DFT results

Calculations on a (110)-oriented surface of tetragonal Sr₂CaBN₃ in P4/mmm (13.0 Å film) with HSE06 yield a calculated smallest direct gap of 1.627 eV.

Calculations on monoclinic ordered PbS₀.₂₅Se₀.₇₅ in C2/m with r2SCAN-L yield a calculated smallest direct gap of 0.683 eV.

With HSE06, we obtain for the (100) surface of SrYSe2F in P4/nmm (6.1 Å film) a calculated smallest direct gap of 0.275 eV.

Calculations on a (001)-oriented surface of monoclinic CaSe₂O₅ in C2/c (8.0 Å film) with HSE06 yield a calculated smallest direct gap of 5.200 eV.

With HISS, we obtain for a (010)-oriented surface of monoclinic CuHgInTe₃ in Cm (6.7 Å film) a calculated smallest direct gap of 1.672 eV.

Calculations on Cd2HgS3 in Cmc21 with N12-SX yield a calculated smallest direct gap of 1.631 eV.

With rev-vdW-DF2, we obtain for a sheet of CdCl2 in R-3m (3 layers) a calculated smallest direct gap of 3.522 eV. As measured, bulk CdCl2 (R-3m) has a band gap of 6.4 eV (single crystal, near-normal-incidence reflectance).

With HSE06, we obtain for a (001)-oriented surface of monoclinic KAl₂NbO₆ in C2/c (8.5 Å film) a calculated smallest direct gap of 4.305 eV.

Calculations on monoclinic LuVO₄ in P2/c with HSE06 yield a calculated smallest direct gap of 3.534 eV. Experiment gives LuVO4 (I41/amd) a band gap of 3.8 eV (single crystal).

Calculations on a (11-20)-oriented surface of rhombohedral KTlCl₂ in R3m (6.5 Å film) with HSE06 yield a calculated smallest direct gap of 4.715 eV.

With HSE06, we obtain for a (110)-oriented surface of cubic BaSrAgBi in F-43m (11.5 Å film) a calculated smallest direct gap of 0.511 eV.

With HSEsol, we obtain for a (010)-oriented surface of monoclinic Sc₂Ag₂SnS₆ in C2/m (16.7 Å film) a calculated smallest direct gap of 1.687 eV.

Calculations on an isolated sheet of orthorhombic TlOCl in Pmmn (2 layers) with HSE06+D3 yield a calculated smallest direct gap of 2.506 eV.

With HSE06, we obtain for a (11-20)-oriented surface of rhombohedral In₅NP₄ in R3m (8.1 Å film) a calculated smallest direct gap of 1.540 eV.

With N12-SX, we obtain for tetragonal CsPbCl₂Br in P4/mbm a calculated smallest direct gap of 2.910 eV. In the lab, CsPbCl2Br (alloy, Pnma) shows a band gap of 2.88 eV.

Calculations on a (010)-oriented surface of monoclinic InAlTe₃ in P2₁/c (4.1 Å film) with HSE12+SOC yield a calculated smallest direct gap of 2.684 eV.

With r2SCAN+SOC, we obtain for a (100)-oriented surface of orthorhombic Ga₅NAs₄ in Imm2 (5.8 Å film) a calculated smallest direct gap of 1.011 eV.

With N12-SX, we obtain for a (110)-oriented surface of cubic TiRhAs in F-43m (8.2 Å film) a calculated smallest direct gap of 0.645 eV.

With HSE12s, we obtain for monoclinic Pb₄SnSe₄Te in Cm a calculated smallest direct gap of 0.566 eV. As measured, Pb4SnSe4Te (alloy, Fm-3m) has a band gap of 0.14 eV (300 K, handbook value).

With HISS, we obtain for a slab cut parallel to the (100) plane of LaAgAsF (about 8 Å thick (on the ordered crystal's own axes)) a calculated smallest direct gap of 0.452 eV.

Calculations on a (11-20)-oriented surface of rhombohedral CdGaAsS in R3m (4.0 Å film) with PBEsol yield a calculated smallest direct gap of 2.200 eV.

Calculations on a (101)-oriented surface of tetragonal ThNCl in P4/nmm (10.5 Å film) with r2SCAN+D3(BJ)-ATM yield a calculated smallest direct gap of 3.469 eV.

With HSE06, we obtain for a (100)-oriented surface of orthorhombic SrZnO₂ in Pnma (11.6 Å film) (remark: doubtful: the cells may differ in a second way, such as a distortion that only some of them made, so their differences needn't come from the stated change) a calculated smallest direct gap of 2.590 eV. Experiment gives SrZnO2 (Pnma) a band gap of 3.95 eV (nanostructure, optical absorption edge).

Calculations on a (100)-oriented surface of orthorhombic GaAlNAs in Pmn2₁ (6.9 Å film) with HISS yield a calculated smallest direct gap of 2.613 eV.

Calculations on a (100)-oriented surface of tetragonal Li₂PbGeSe₄ in I-42m (10.3 Å film) with WC yield a calculated smallest direct gap of 1.673 eV.

With LDA, we obtain for the (11-20) surface of GeS in R3m (5.6 Å film) a calculated smallest direct gap of 0.877 eV. In the lab, bulk GeS (Pnma) shows a smallest direct gap of 1.7 eV (single crystal, 20 K, photoreflectance).

Calculations on a (110)-oriented surface of orthorhombic Sb₂Te₃ in Fdd2 (9.5 Å film) with HSE06 yield a calculated smallest direct gap of 1.162 eV.

Calculations on a (11-20)-oriented surface of hexagonal CaCuSb in P6₃/mmc (4.4 Å film) with PBEsol yield a calculated smallest direct gap of 0.967 eV.

With HSE06, we obtain for a (100)-oriented surface of orthorhombic CsAlCl₄ in Pnma (5.8 Å film) a calculated smallest direct gap of 6.874 eV.

With MGGAC, we obtain for orthorhombic LiMgInO₃ in Imm2 a calculated smallest direct gap of 4.034 eV.

Calculations on a (100)-oriented surface of orthorhombic Ag₃AsSe₄ in Pmn2₁ (15.9 Å film) with HSE06 yield a calculated smallest direct gap of 1.376 eV.

Calculations on a (100)-oriented surface of orthorhombic ZrSe₂ in Pca2₁ (10.0 Å film) with HSE06@PBE yield a calculated smallest direct gap of 1.937 eV. Experiment gives bulk ZrSe2 (P-3m1) a smallest direct gap of 1.61 eV.